First-principles data

At the DFT (LDA) level, Zn3GeTe (Pmmm) shows a ΔHf of 0.19 eV atom⁻¹. At the DFT-PBE level, CoCuSbP (P3m1) shows a ΔHf of -0.09 eV atom⁻¹. At the DFT-PBE level, RuNi2Al6 (P-3m1) shows a ΔHf of -0.39 eV atom⁻¹. At the revTPSS level, hexagonal Rb3Bi (remark: doubtful: it includes the strain energy of another functional's geometry) shows a ΔHf of -0.27 eV atom⁻¹. At the PET-OMat-S (machine-learned potential) level, TiCo2Be (Fm-3m) shows a ΔHf of -0.44 eV atom⁻¹. At the DFT-PBE level, ZnPdAl2 (Fm-3m) shows a ΔHf of -0.30 eV atom⁻¹. According to PET-OMAD-S (machine-learned potential), Pt2TaSi (Pmc21) has a ΔHf of -0.65 eV atom⁻¹. At the DFT-PBEsol level, PbZnSSe (P3m1) shows a ΔHf of -0.47 eV atom⁻¹. At the rev-vdW-DF2 level, Ge2BiGaTe5 (P3m1) (ordered P3m1 structure with 30% unlike-atom pairs) shows a ΔHf of -0.13 eV atom⁻¹. At the LAK level, AlBNAs (P3m1) shows a ΔHf of -0.63 eV atom⁻¹. At the DFT-r2SCAN level, tungsten(VI) oxide (WO3) (Imma) (remark: doubtful: it includes the strain energy of another functional's geometry) shows a ΔHf of -2.28 eV atom⁻¹. In experiments on WO3 (P21/c), the formation enthalpy is -842.9 kJ/mol. At the DFT (LDA) level, NbMoS4 (P-3m1) (remark: doubtful: it includes the strain energy of another functional's geometry) shows a ΔHf of -1.15 eV atom⁻¹. According to rev-vdW-DF2, BaGeH4 (P4/nmm) has a ΔHf of -0.15 eV atom⁻¹. According to DFT-PBEsol, δ-niobium nitride has a ΔHf of -1.20 eV atom⁻¹. Measurements on NbN (phase not stated) find a formation enthalpy of -246.86 kJ/mol (298 K). At the PBE+U level, Na4Ag2Fe3O6 (C2/c) shows a ΔHf of -1.22 eV atom⁻¹. At the DFT-PBE level, ZrTi3O8 (P2/m) (remark: doubtful: it includes the strain energy of another functional's geometry) shows a ΔHf of -3.07 eV atom⁻¹. According to MACE-MPA-0 (machine-learned potential), CdHgZnSe3 (P3m1) has a ΔHf of -0.50 eV atom⁻¹. According to optB88-vdW, Ti3ReS5Se3 (P3m1) has a ΔHf of -1.15 eV atom⁻¹. At the DFT-PBEsol level, barium manganese arsenide (BaMn2As2) (I4/mmm) (in the ferromagnetic phase) shows a ΔHf of -0.56 eV atom⁻¹. At the DFT (LDA) level, half-Heusler HfPtGe (F-43m) shows a ΔHf of -1.00 eV atom⁻¹. According to rSCAN, Hf2TiS3Se3 (P3m1) (remark: doubtful: it includes the strain energy of another functional's geometry) has a ΔHf of -1.57 eV atom⁻¹. According to rSCAN, Pb2ZrSnO6 (Fm-3m) has a ΔHf of -2.18 eV atom⁻¹. According to DFT-r2SCAN, YScGa6N8 (C2/m) has a ΔHf of -0.55 eV atom⁻¹. According to DFT (LDA), HgO (F-43m) (remark: doubtful: it includes the strain energy of another functional's geometry) has a ΔHf of -0.38 eV atom⁻¹. Experimentally, HgO (montroydite, Pnma) has a formation enthalpy of -21.7 kcal/mol (red form). At the MACE-MPA-0 (machine-learned potential) level, Sn8C7Ge (P3m1) (remark: doubtful: it includes the strain energy of another functional's geometry) shows a ΔHf of 0.72 eV atom⁻¹. According to SevenNet-0 (machine-learned potential), Sc5BN6 (P3m1) has a ΔHf of -1.36 eV atom⁻¹. At the MACE-MPA-0 (machine-learned potential) level, LaLuTi2O6 (P4/mmm) shows a ΔHf of -3.16 eV atom⁻¹. At the DFT (LDA) level, TaNbC2 (R-3m) shows a ΔHf of -0.71 eV atom⁻¹. According to DFT-PBEsol, CsRbZrF6 (P-3m1) (ordered P-3m1 structure with 0% unlike-atom pairs) has a ΔHf of -3.43 eV atom⁻¹. According to DFT-PBEsol, CdCu4O5 (Cm) has a ΔHf of -0.56 eV atom⁻¹. At the DFT-PBEsol level, bismuth tantalate (BiTaO4) (Cmmm) shows a ΔHf of -2.16 eV atom⁻¹. According to DFT-PBE, MgHgS2 (R3m) (remark: doubtful: it includes the strain energy of another functional's geometry) has a ΔHf of -0.75 eV atom⁻¹.